HfSn3O8 [Cmmm, no. 65], biaxially strained by -1% in the (001) plane by DFT-PBE → largest Sn–ligand distance in the first coordination shell 2.099 Å, strain component in the direction normal to (001) 0.714 %
MnFeSe2 [P-4m2, no. 115] by r2SCAN+rVV10 → net magnetization 1.02 μ_B/atom
Zn3N2O8 [P21/c] by MACE-MPA-0 (machine-learned potential) → atomic volume 10.5 Å³ per atom
RbCu4Te3 [P4/mmm], +3% biaxial strain in the (001) plane by DFT-r2SCAN → unit cell dimension a 4.317 Å, unit-cell edge length c 10.47 Å, density 6.149 g/cc, average nearest-neighbour interatomic distance 2.752 Å, d_min(Cu–first shell) 2.595 Å, largest Cu–ligand distance in the first coordination shell 3.053 Å
NbMoC2 [Pmm2], -0.5% biaxial strain in the (001) plane by DFT-PBEsol → atomic volume 10.7 Å³ per atom
InAl3Sb4 [Pmm2], -0.75% biaxial strain in the (100) plane by DFT-PBE (remark: without LO-TO splitting) → maximum zone-center phonon frequency (no LO-TO splitting) 319 cm^-1
GaYBN3 [P3m1, no. 156] by MACE-MPA-0 (machine-learned potential) (remark: without LO-TO splitting) → maximum zone-center phonon frequency (no LO-TO splitting) 973 cm^-1
Zr4C3N [Pm-3m] by DFT-PBE (remark: doubtful: it includes the strain energy of another functional's geometry) → E_f -1.19 eV/atom
SnSSe [P2/m, no. 10], uniaxial strain ∥ [001]: +3% by B3LYP → computed minimum direct energy gap 1.939 eV
NiCu5 [P-3m1] by MACE-MPA-0 (machine-learned potential) → atomic volume 11.8 Å³ per atom
K2ClBr [R-3m], -0.5% biaxial strain in the (0001) plane by MACE-MPA-0 (machine-learned potential) → atomic volume 34.9 Å³ per atom
rubidium hexafluorostannate [P-3m1, no. 164] by DFT (LDA) (remark: doubtful: it includes the strain energy of another functional's geometry) → E_f -2.88 eV/atom
scandium tantalate [Pc, no. 7] by vdW-DF-C09 → atomic volume 10.7 Å³ per atom
Sc3Ta3Al2N2 [Amm2, no. 38], uniaxial strain ∥ [100]: +3% by MACE-MPA-0 (machine-learned potential) → atomic volume 16.0 Å³ per atom
Ba2ZrPbO6 [P4/mmm, no. 123], biaxially strained by +0.5% in the (110) plane by DFT-PBE → strain component in the direction normal to (110) -0.300 %
VCo3Si8 [Cmmm, no. 65] by DFT-PBEsol → D(E) averaged from about 0.4 eV below to about 0.4 eV above EF 0.498 states/eV per atom
Zn6Se5Te [R3, no. 146] by PW91 (remark: doubtful: it includes the strain energy of another functional's geometry) → E_f -0.65 eV/atom
Al13Os4 [C2/m], +1.5% uniaxial strain along [100] by DFT-PBE → atomic volume 15.7 Å³ per atom
ordered In0.5Ga0.5N [R-3m, no. 166], under 8 GPa pressure by DFT-PBEsol → change in cell volume -3.603 %
4H-silver, starting from the P63/mmc structure by AM05 → computed E_gap 0.00 eV [measured: Ag (phase not stated): band gap = 0 eV (a metal, no gap)]
LiNbS3 [R3c, no. 161] by PET-MAD-S 1.6 (machine-learned potential) (remark: without LO-TO splitting) → maximum zone-center phonon frequency (no LO-TO splitting) 450 cm^-1
MnIn2O4 [Fd-3m, no. 227], biaxially strained by +1.5% in the (001) plane by DFT-PBE → lowest optical phonon frequency at Γ (imaginary shown as negative) 76.07 cm^-1
Sn2SeTe [R-3m], on the lattice of Pb2SeTe by DFT (LDA) → average nearest-neighbour interatomic distance 3.065 Å, ⟨dNN⟩ (Sn site, 6-fold coordination) 3.099 Å
ordered Hf0.75Zr0.25S1.5Se0.5 [Pm, no. 6], biaxially strained by +3% in the (001) plane by PBE+D3(BJ) → largest Zr–ligand distance in the first coordination shell 2.708 Å, strain component in the direction normal to (001) -1.298 %
H2SeO4 [P2_12_12_1, no. 19], uniaxial strain ∥ [010]: -0.5% by rev-vdW-DF2 → electron effective mass 0.64 m0
Sn5Ge [F222], -3% biaxial strain in the (001) plane by GFN1-xTB (tight binding) → atomic volume 20.7 Å³ per atom
ZrTi3Ge4Si4 [C2] by DFT-r2SCAN → unit cell dimension a 8.539 Å, cell parameter along the b axis 4.994 Å, unit-cell edge length c 8.758 Å, density 5.670 g/cc, average nearest-neighbour interatomic distance 2.581 Å, cell angle beta (conventional cell) 90.06 °
VWS3Se [P3m1, no. 156] by PW91 → computed E_gap 0.00 eV
ZrVSe4 [Pc], +1.6% biaxial strain in the (001) plane by DFT-PBEsol → net magnetization 0.17 μ_B/atom
hafnium monosilicide [Cmmm, no. 65] by DFT-PBE → atomic volume 17.7 Å³ per atom [measured: HfSi (Pnma): volume = 16.97 Å³/atom (diffraction)]
anatase (titanium dioxide) by DFT-PBEsol (remark: without LO-TO splitting) → maximum zone-center phonon frequency (no LO-TO splitting) 620 cm^-1 [measured: highest zone-centre phonon = 639 cm⁻¹ (anatase, powder, Raman)]
In2CS [R3m, no. 160] by r2SCAN+SOC (remark: doubtful: it includes the strain energy of another functional's geometry) → E_f 0.09 eV/atom